{"compound": "Sr2In3GaAs4", "space_group": "#156", "method": "DFT (r2SCAN)", "density [g/cm^3]": 5.37, "energy above the convex hull of competing phases [meV atom⁻¹]": 15, "atomization energy per atom [eV/atom]": 3.30}
{"compound": "TaMo3", "space_group": "P4/nmm", "system": "(113) surface", "method": "DFT (r2SCAN)", "work function φ [eV]": 3.88}
{"compound": "PtS2", "space_group": "P63mc", "method": "r2SCAN+rVV10", "compression modulus [GPa]": 51}
{"compound": "Y3Au3BiSb3", "space_group": "#161", "system": "temperature: 300, bands: hse06, carriers: holes, doping: 19", "method": "AMSET without the carriers' screening of phonons (r2SCAN's bands fitted to HSE06's, with spin-orbit coupling)", "S (AMSET, p = 10¹⁹ cm⁻³, T = 300 K) [uV/K]": 450, "AMSET-calculated p-type power factor maximized over carrier concentration at room temperature [μW/(cm K²)]": 52.3, "maximum p-type power factor along the best axis at room temperature from AMSET [μW/(cm K²)]": 59.8, "AMSET p-type PF_best/PF_worst at room temperature and the optimal doping for the best axis": 1.2, "maximum p-type thermoelectric figure of merit at room temperature (assumed κL)": 0.88}
{"compound": "CsKPdP2", "space_group": "#63", "method": "r2SCAN+rVV10", "density [g/cm^3]": 4.10, "energy above the convex hull of competing phases [meV atom⁻¹]": -26, "atomization energy per atom [eV/atom]": 3.32}
{"compound": "Mg3Se2S", "space_group": "#194", "method": "hybrid DFT (HSE06)", "smallest vertical energy difference, up to 5 eV, between the electron band and the next band near the conduction band edge in HSE06 [eV]": 0.11, "HSE06-calculated limited DOS effective mass of electrons [m_0]": 1.00}
{"compound": "Hf4O", "space_group": "#164", "method": "DFT-PBEsol", "compression modulus [GPa]": 140}
{"compound": "Fe3Ni3B2 (102)", "space_group": "#4", "method": "DFT (r2SCAN)", "work function φ [eV]": 4.68}
{"compound": "NaAgCu2O4", "space_group": "#12", "system": "temperature: 300, mass of: Ag, mass: 23.0", "method": "Boltzmann equation in r2SCAN+U, with Ag's mass set to 23", "κl,avg (300 K, BTE, r2SCAN+U, mass of one element modified) [W m⁻¹ K⁻¹]": 12.71, "largest principal value of the r2SCAN+U BTE lattice thermal conductivity tensor at room temperature after mass substitution on one element [W m⁻¹ K⁻¹]": 31.91, "minimum over directions of the lattice thermal conductivity κl at room temperature from r2SCAN+U Boltzmann transport with mass substitution on one element [W m⁻¹ K⁻¹]": 2.49, "r²SCAN+U Boltzmann-transport phonon thermal conductivity anisotropy factor (maximum/minimum) at room temperature with one element's atomic mass altered": 12.80, "average κL without isotope scattering at room temperature (r2SCAN+U BTE, one element's mass changed) [W m⁻¹ K⁻¹]": 12.80, "average frequency-normalised phonon broadening at room temperature from Boltzmann transport in r2SCAN+U with a modified mass for one element [%]": 2.11}
{"compound": "Ta5S8", "space_group": "#194", "method": "r2SCAN, from the Fermi surface", "mean plasma energy ħω_p [eV]": 1.32}
{"compound": "ZnBe31O32", "space_group": "P3m1", "system": "(0001) surface", "method": "DFT (r2SCAN)", "remark": "may be polar", "surface formation energy [J/m^2]": 1.88}
{"compound": "Ag3Au3Ge10P12", "space_group": "C2", "method": "AMSET without the carriers' screening of phonons (r2SCAN's bands fitted to HSE06's, with spin-orbit coupling)", "polar optical phonon (POP) fraction of intrinsic electron scattering at 900 K [%]": 92, "ratio of the maximum n-type power factor along the best axis to the worst-axis power factor at the same carrier concentration (AMSET, 900 K)": 1.0, "peak n-type thermoelectric power factor S²σ at 900 K along the most favorable axis, from AMSET [μW/(cm K²)]": 64.0, "σ (AMSET, ne = 10¹⁹ cm⁻³, T = 900 K) [S/cm]": 251, "electron mobility at n = 10¹⁹ cm⁻³ and 900 K (AMSET) [cm²/(V s)]": 156}
{"compound": "LuCuO2", "space_group": "#166", "method": "the Bethe-Salpeter equation (on r2SCAN's bands)", "S1 exciton binding energy (BSE) [eV]": 0.649, "first bright exciton energy above S1 [meV]": 169, "splitting between the lowest singlet and the first non-dark singlet [meV]": 169, "total oscillator strength f_tot of the first bright exciton [per nm³]": 9.24, "lowest bright exciton oscillator strength for optimally polarised light [per nm³]": 13.9, "singlet–triplet energy gap ΔEST [meV]": 353.9}
{"compound": "CsRbBi2", "space_group": "#4", "system": "temperature: 300", "method": "hybrid DFT (HSE06)", "HSE06 BTE lattice thermal conductivity κL in the best-conducting direction at room temperature [W m⁻¹ K⁻¹]": 0.32, "orientation-averaged phonon thermal conductivity at room temperature excluding phonon-isotope scattering (BTE with the HSE06 hybrid functional) [W m⁻¹ K⁻¹]": 0.20, "HSE06-BTE ratio of four-phonon to total scattering for heat-conducting modes at room temperature [%]": 13.0, "HSE06 BTE mean free path Λ50 at 50% thermal conductivity accumulation at room temperature [nm]": 4.9, "HSE06 lattice thermal conductivity in the a direction at room temperature from the phonon BTE [W m⁻¹ K⁻¹]": 0.32, "b-axis lattice thermal conductivity at room temperature (HSE06, phonon BTE) [W m⁻¹ K⁻¹]": 0.15}
{"compound": "Cs2PbGe", "space_group": "R3", "system": "(10-11) surface", "method": "DFT (r2SCAN)", "remark": "perhaps lowered by a distortion", "surface formation energy [J/m^2]": 0.22}
{"compound": "MgTe8", "space_group": "C2", "method": "hybrid DFT (HSE06)", "theoretical direct band gap [eV]": 1.15}
{"compound": "Al9Sb5Te6", "space_group": "Pmm2", "method": "hybrid DFT (HSE06)", "theoretical bandgap energy [eV]": 0.91}
{"compound": "Ba3Sc2Si3Te12", "space_group": "Ia-3d", "method": "r2SCAN+rVV10", "formation energy per atom [eV/atom]": -0.97}
{"compound": "La2Zr2O7", "space_group": "Fd-3m", "system": "temperature: 300", "expt.": "thermal conductivity = 2.14 W/(m K) (polycrystal, 95.5% dense, 295 K, laser flash), thermal conductivity = 1.6 W/(m K) (pyrochlore, approximate)", "method": "Boltzmann equation in PET-MAD, on a structure that the potential relaxed and DFT didn't", "relative coherence contribution to the lattice thermal conductivity at room temperature (BTE, machine-learned potential) [%]": 30.63, "four-phonon scattering rate normalized to the total rate for heat-carrying phonons at room temperature (BTE with MLP force constants) [%]": 17.4, "Λ50 at room temperature (phonon BTE, MLIP) [nm]": 4.7, "κ_lat (a axis, 300 K, MLIP-BTE) [W m⁻¹ K⁻¹]": 1.97, "MLIP-BTE κl ∥ b at room temperature [W m⁻¹ K⁻¹]": 1.97, "c-axis lattice thermal conductivity at room temperature from the Boltzmann transport equation with a machine-learned potential [W m⁻¹ K⁻¹]": 1.97}
{"compound": "Pa3Ir3Sb4", "space_group": "#220", "method": "DFT (r2SCAN)", "εs": 51.1}
{"compound": "Ca2TeF2", "space_group": "P-3m1", "method": "hybrid DFT (HSE06)", "theoretical direct band gap [eV]": 2.40, "theoretical energy gap including spin-orbit interaction [eV]": 2.09}
{"compound": "Ho6WO12", "space_group": "R-3", "method": "DFT (r2SCAN)", "density [g/cm^3]": 9.00, "energy above the convex hull of competing phases [meV atom⁻¹]": -16}
{"compound": "fluorite-type nickel disilicide", "method": "r2SCAN, with independent particles", "imaginary refractive index k of the film at 365 nm": 3.60, "365 nm refractive index (RI) of the film": 2.86}
{"compound": "Cs2NaErF6", "space_group": "Fm-3m", "method": "DFT (r2SCAN)", "volume per atom [Å³/atom]": 18.1}